Calculated properties

We ran optB86b-vdW on fluorite-type PtSn2 (Fm-3m) and found that its mean atomic volume is 23.0 A^3/atom. Experiment gives it a volume of 22.25 Å³/atom (diffraction).

We ran GGA-PBEsol on LaCu2InO4 (lanthanum copper indium oxide) (P-3m1) and found that its harmonic average of the effective mass of holes over crystal directions is 1.892 m_e, its G_Hill is 23.17 GPa, its isotropic Young's modulus in the Voigt–Reuss–Hill (VRH) scheme is 65.05 GPa, its single-crystal elastic constant C11 is 141.8 GPa and its single-crystal elastic constant C12 is 77.94 GPa.

When intermetallic CuAg2Al (I4/mmm) is calculated with LDA, the electronic DOS in a window of about ±0.2 eV centered on the Fermi energy is 0.278 states/eV per atom.

When In2GaAlP4 (indium gallium aluminum phosphide) (Cm) (-3.6% equibiaxial strain in (100)) is calculated with GGA-PBEsol, the calculated E_g is 0.85 eV. Experiment gives unstrained Al0.25Ga0.25In0.5P (alloy, F-43m) a band gap of 2.25 eV (disordered alloy, at direct-indirect crossover composition).

We ran BEEF-vdW on IrBiTe (iridium bismuth telluride) (Pca21) (remark: doubtful: the gap is so narrow that the bands may be inverted) and found that its electron band mass is 0.17 m_e.

When half-Heusler ZrCoBi ([110] axis strained uniaxially by +2%) is calculated with r²SCAN, the ρ is 10.00 g/cc, the mean nearest-neighbour (NN) spacing is 2.660 Å, the minimum distance from Zr to its nearest neighbors is 2.654 Å, the longest Zr–neighbour distance in the first coordination sphere is 2.717 Å and the average strain perpendicular to the loading direction is -0.557 %.

We ran TPSSh on BaMg2Sb2 (P-3m1) (remark: doubtful: it includes the strain energy of another functional's geometry) and found that its energy relative to the I4/mmm phase is -30.06 meV atom⁻¹.

When intermetallic Nb3Mo (Fm-3m) is calculated with SOGGA, the electronic DOS in a window of about ±0.2 eV centered on the Fermi energy is 1.043 states/eV per atom, the average v_F is 5.953 10⁵ m/s, the Drude plasma energy ħω_p averaged over directions is 8.805 eV and the product of resistivity and electron mean free path, averaged over directions is 4.818 10⁻¹⁶ Ω m².

We ran r2SCAN+D3(BJ) on ScGaZnO4 (R3m) (on the lattice of InGaZnO4) and found that its calculated E_g is 2.81 eV.

When BaNiPF (P4/nmm) is calculated with HISS, the calculated E_g is 0.00 eV.

When TiNi4Cu (F-43m) is calculated with SevenNet-0 (machine-learned potential), the longitudinal sound velocity v_l (polycrystalline) is 5.690 km/s, the isotropic aggregate V_S is 2.688 km/s and the Θ_D (elastic) is 394.1 K.

When intermetallic Ca2PdCu (Fm-3m) is calculated with PET-OMat-S (machine-learned potential), the longitudinal sound velocity v_l (polycrystalline) is 3.975 km/s, the isotropic aggregate V_S is 2.090 km/s and the Θ_D (elastic) is 247.1 K.

When Nb4N4SO3 (P1) is calculated with HSE (remark: doubtful), the electron band mass is 0.80 m_e.

When AcLaTl2Se3S (Pm) is calculated with r²SCAN, the mean atomic volume is 32.8 A^3/atom.

When intermetallic LaCoZnGa2 (I-4m2) is calculated with HSE, the bulk modulus K is 80 GPa.

We ran optB86b-vdW on Rb2InScS4 (rubidium indium scandium sulfide) (P-3m1) (remark: doubtful) and found that its harmonic average of the effective mass of holes over crystal directions is 0.598 m_e.

We ran GGA-PBEsol on W8Al3C (tungsten aluminum carbide) (P422) and found that its enthalpy of formation is 0.29 eV atom⁻¹.

We ran GGA-PBEsol on Y2Si (yttrium silicide) (I4/mcm) and found that its bulk modulus K is 67 GPa.

When intermetallic TaW5 (Cmmm) ([001] axis strained uniaxially by -2.4%) is calculated with AM05, the electronic DOS in a window of about ±0.2 eV centered on the Fermi energy is 0.362 states/eV per atom.

When Pb5HgSe6 (C2/m) is calculated with PET-MAD-S 1.6 (machine-learned potential), the enthalpy of formation is -0.58 eV atom⁻¹.

When intermetallic Ta3Nb2 (R-3m) (in the Ta3Mo2 lattice) is calculated with LDA, the calculated E_g is 0.00 eV.

We ran MACE-MPA-0 (machine-learned potential) on intermetallic TiRu7 (Fm-3m) and found that its softest optical mode frequency at q = 0 (negative if unstable) is 35.20 cm^-1.

We ran r²SCAN on CaPtSe6 (P-1) and found that its enthalpy of formation is -0.55 eV atom⁻¹.

We ran GGA-PBEsol on Sr2YS3 (strontium yttrium sulfide) (P-3m1) (in the Ca2YS3 lattice) and found that its calculated E_g is 0.00 eV.

We ran GGA-PBEsol on In4N2AsSb (Pmm2) and found that its mean atomic volume is 22.3 A^3/atom.

We ran LDA on 4H-ZnS ([0001] axis strained uniaxially by +1%) and found that its mean atomic volume is 18.5 A^3/atom. When unstrained ZnS (4-layer polytype, P63mc) is measured, the volume is 19.81 Å³/atom (diffraction).

We ran GGA-PBEsol on intermetallic Cd8Al (I4/mmm) and found that its electronic DOS in a window of about ±0.2 eV centered on the Fermi energy is 0.326 states/eV per atom.

When Be2Mg2SeTe3 (R3m) is calculated with HSE, the electron band mass is 0.36 m_e.

When SrAg2Te2 (strontium silver telluride) (P-3m1) is calculated with GGA-PBEsol, the softest optical mode frequency at q = 0 (negative if unstable) is 31.91 cm^-1.

When KLiTlTaSe4 (I222) is calculated with HSE, the mean atomic volume is 28.6 A^3/atom.

When Tl3BiTe4 (thallium bismuth telluride) (I4/mmm) is calculated with r²SCAN (remark: without LO-TO splitting), the ω_max(Γ) is 98 cm^-1.

We ran HSE06+BSE on KHBr2 (R-3m) and found that its binding energy E_bind of the lowest momentum-direct exciton is 1.262 eV, its energy of the first bright exciton is 4.358 eV and its n(589 nm) with excitonic effects is 1.795.